Computed values

| Formula | Space group | System | Method | Remark | Result | measured |
|---|---|---|---|---|---|---|
| hcp Ru | - | at 2.5 GPa | DFT (PBEsol) | - | lattice constant a 2.685 angstrom; lattice parameter c 4.233 angstrom; mass per unit volume 12.70 g/cc; mean NN distance 2.624 angstrom; shortest Ru nearest-neighbour distance 2.624 angstrom; longest Ru bond length in the first coordination shell 2.685 angstrom | Ru (P63/mmc) at ambient pressure: a = 2.704, c = 4.281 Å (293 K); Ru (hexagonal, P63/mmc) at ambient pressure: density = 12.45 g/cm³ |
| AuAlI4 | C2/m | at 3 GPa | PBE+D3(BJ) | doubtful | lattice constant a 13.10 angstrom; lattice parameter c 7.146 angstrom; mean NN distance 2.661 angstrom | - |
| trigonal Cd$_2$Zn$_2$S$_3$Se | P3m1 | - | DFT (PBEsol) | - | lattice constant a 3.983 angstrom; lattice parameter c 26.38 angstrom; mass per unit volume 4.864 g/cc; mean NN distance 2.400 angstrom; shortest S nearest-neighbour distance 2.305 angstrom; longest S bond length in the first coordination shell 2.503 angstrom | - |
| Te2SO9 | Cmmm | at 4 GPa | DFT (PBE) | - | lattice constant a 7.044 angstrom; b-axis lattice constant 11.89 angstrom; lattice parameter c 3.759 angstrom; mass per unit volume 4.548 g/cc; mean NN distance 1.786 angstrom; shortest Te nearest-neighbour distance 1.879 angstrom | - |
| monoclinic Cd$_6$S$_3$Se$_2$Te | Cm | +1% uniaxial strain along [100] | DFT-LDA | - | lattice constant a 15.77 angstrom; b-axis lattice constant 4.209 angstrom; lattice parameter c 9.988 angstrom; mass per unit volume 5.496 g/cc; mean NN distance 2.544 angstrom; shortest Cd nearest-neighbour distance 2.490 angstrom | - |
| monoclinic Se | P2$_1$/c | -1.5% biaxial strain in the (001) plane | r2SCAN+D3(BJ) | - | lattice constant a 9.147 angstrom; b-axis lattice constant 8.002 angstrom; lattice parameter c 13.09 angstrom; mass per unit volume 4.381 g/cc; mean NN distance 2.337 angstrom; shortest Se nearest-neighbour distance 2.334 angstrom | Se (P21/c): a = 9.2, b = 8, c = 12.735 Å (single crystal, 150 K, single-crystal X-ray diffraction, on the paper's own axes); unstrained Se (β, P21/c): density = 4.8 g/cm³ |
| GeSiO4 | C2 | - | DFT (PBEsol) | - | lattice constant a 8.913 angstrom; b-axis lattice constant 5.043 angstrom; lattice parameter c 8.423 angstrom; mass per unit volume 2.890 g/cc; β (conventional cell) 90.95 ° | - |
| 2H-Ag | - | +1.5% biaxial strain in the (0001) plane | DFT (PBE) | - | lattice constant a 2.977 angstrom; lattice parameter c 4.747 angstrom; mass per unit volume 9.831 g/cc; mean NN distance 2.930 angstrom; shortest Ag nearest-neighbour distance 2.930 angstrom; longest Ag bond length in the first coordination shell 2.977 angstrom | unstrained Ag (Fm-3m): density = 10.5 g/cm³ (pure); unstrained Ag (P63/mmc): a = 2.93, c = 4.79 Å (diffraction) |
| tetragonal FeZnTe$_2$ | P$\bar{4}$m2 | +2.4% uniaxial strain along [110] | rev-vdW-DF2 | - | lattice constant a 4.067 angstrom; lattice parameter c 6.061 angstrom; mass per unit volume 6.239 g/cc; mean NN distance 2.662 angstrom; shortest Fe nearest-neighbour distance 2.662 angstrom; longest Fe bond length in the first coordination shell 2.926 angstrom | - |
| monoclinic CaC$_2$-II | - | - | DFT (PBEsol) | - | lattice constant a 6.517 angstrom; b-axis lattice constant 4.076 angstrom; lattice parameter c 7.294 angstrom; mass per unit volume 2.286 g/cc; mean NN distance 1.686 angstrom; β (conventional cell) 106.0 ° | a = 6.6, b = 4.19, c = 7.31 Å (83 K, on the paper's own axes), density = 2.17 g/cm³ (II, X-ray density) |
| DyNi6Sn6 | P6/mmm | - | DFT (PBE) | - | lattice constant a 5.440 angstrom; lattice parameter c 8.630 angstrom | - |
| trigonal PdPtTe$_2$ | P$\bar{3}$m1 | at 3 GPa | DFT (PBEsol) | - | lattice constant a 4.172 angstrom; lattice parameter c 5.561 angstrom; mass per unit volume 11.03 g/cc; mean NN distance 2.770 angstrom; shortest Pd nearest-neighbour distance 2.780 angstrom; longest Pd bond length in the first coordination shell 2.796 angstrom | - |